* LiCuClBr (P3m1, #156): PET-MAD-S 1.6 (machine-learned potential) (remark: without LO-TO splitting) highest zone-center phonon frequency 371 cm-1
* NiSn (Pnma, #62): PBEsol density of states within about 0.2 eV of the Fermi level 0.287 states/eV per atom
* Mg₂SnZnO₄ (I4mm, #107), at 2 gigapascals: PBEsol volume 11.4 Å³/atom
* Tl₂S, atomically thin sheet: PBEsol electron affinity 3.48 eV
* LiPbBi (F-43m, #216): MACE-MPA-0 (machine-learned potential) volume 34.0 Å³/atom
* WMo3S4Se4 (P3m1), +1% biaxial strain in the (0001) plane: PBE+D3(BJ) mean electron effective mass 0.60 m_e
* Ge2SSe, sheet, +4.8% biaxial strain in its plane: PET-MAD-S 1.6 (machine-learned potential) (remark: doubtful: it relaxed to a cell whose proportions differ from the given one's by over 8%) lowest optical phonon at the zone centre (negative if imaginary) 90.31 cm⁻¹
* Fe2PtPdNi4 (Amm2), -1.5% uniaxial strain along [001], other dimensions held: EAM (force field) energy relative to the unstrained cell 1.775 meV/atom, uniaxial stress, positive in tension -3.218 GPa
* Na₂Zn₂SiSe (P4mm, #99), biaxially strained by -1.5% in the (001) plane: PBEsol (remark: doubtful: the gap is so narrow that the bands may be crossed or inverted) calculated smallest direct gap 0.225 eV
* MgSiF₆ (P4/mmm, #123): rev-vdW-DF2 (remark: doubtful) hole mass (harmonic mean over directions) 2.529 m_e
* In₄GaN₂As₃ (R3m, #160): PBE volume 23.4 Å³/atom
* Li₂ScAlO₄ (P-3m1, #164): PBE hole mass (harmonic mean over directions) 1.118 m_e
* In₂GaP₃ (Imm2, #44): PET-OMAD-S (machine-learned potential) volume 23.5 Å³/atom
* PdNiB (Pmn2₁, #31): r²SCAN (remark: doubtful: it includes the strain energy of another functional's geometry) formation energy -0.16 eV/atom
* K₂Ca₂AsBi (P4mm, #99): PBE density 3.240 g/cm³, mean distance to the nearest neighbour 3.203 Å, lattice constant a 5.268 Å, lattice constant c 8.168 Å, mean distance from the Bi site to its 5 nearest neighbours 3.263 Å
* ordered Sc₀.₆In₀.₄N (R-3m, #166), biaxially strained by +1.5% in the (0001) plane: MACE-MPA-0+D3(BJ) (machine-learned potential) energy relative to the unstrained cell 7.316 meV/atom, mean in-plane stress, positive in tension 6.466 GPa
* Ga2AlSb3 (P63mc): PBE+D3(BJ) formation energy -0.10 eV/atom
* GeC2O6 (C2): PBE (remark: without LO-TO splitting) highest zone-center phonon frequency 1113 cm-1
* CoNi2CuAl4 (Pmmm): PET-OMat-S (machine-learned potential) (remark: without LO-TO splitting) highest zone-center phonon frequency 360 cm-1
* ordered ZnSe₀.₂₅S₀.₇₅ (P-43m, #215): PBEsol+D3(BJ) bulk modulus 81 GPa
* ZrTiS₂Se₂ (P3m1, #156), -4.5% biaxial strain in (0001), no Poisson relaxation: PBE+D3(BJ)-ATM energy relative to the unstrained cell 40.59 meV/atom, mean in-plane stress, positive in tension -7.388 GPa
* ordered EuGa₀.₅Al₁.₅ (R-3m, #166), biaxially strained by -1.5% in the (0001) plane: PBE largest spin moment on one atom 6.706 μB
* beta-WSi₂, biaxially strained by -1% in the (11-20) plane: r²SCAN lattice constant a 4.553 Å, lattice constant c 6.547 Å, density 10.10 g/cm³, mean distance to the nearest neighbour 2.541 Å, shortest distance from W to its first shell of neighbours 2.552 Å, longest distance from W to its first shell of neighbours 2.676 Å; vs measured: unstrained WSi2 (CrSi2 type (C40), P6222): density 10.12 g/cm³ (X-ray density); unstrained WSi2 (CrSi2 type, hexagonal, P6222): a = 4.614, c = 6.414 Å (300 K)
* Ca3SbN (Pm-3m), +2% uniaxial strain along [110], other dimensions held: HSE06@PBE calculated smallest direct gap 1.316 eV
* Y₄Sc₂InGaN₈ (Pm, #6): r²SCAN (remark: doubtful: it includes the strain energy of another functional's geometry) formation energy -1.51 eV/atom
* LaIrSi₃ (I4mm, #107), biaxially strained by -2% in the (001) plane: PBEsol lowest optical phonon at the zone centre (negative if imaginary) 120.0 cm⁻¹
* TbAs (Fm-3m), -2.25% biaxial strain in the (001) plane: PBEsol volume 22.9 Å³/atom; vs measured: unstrained TbAs (Fm-3m): volume 24.73 Å³/atom (diffraction)
* ScIn₄GaN₆ (C2/m, #12): MACE-MPA-0 (machine-learned potential) shear modulus (Hill average) 84.77 GPa, Young's modulus (Hill average) 217.5 GPa, Poisson's ratio (Hill average) 0.283, longitudinal speed of sound in a polycrystal 6.142 km/s, transverse speed of sound in a polycrystal 3.378 km/s, elastic Debye temperature 486.2 K
* In5PAs4 (R3m), +1.12% shear strain between [11-20] and [1-100]: PET-OMAD-S (machine-learned potential) energy relative to the unstrained cell 0.337 meV/atom, shear stress 0.337 GPa
* Au₂Ni₃Sb₂ (Cm, #8): LDA formation energy -0.01 eV/atom
* TiNb₆N₇ (R-3m, #166): PBE density of states within about 0.4 eV of the Fermi level 0.465 states/eV per atom
* TiCoAl₂ (P3m1, #156): BLYP net magnetic moment 0.14 μB/atom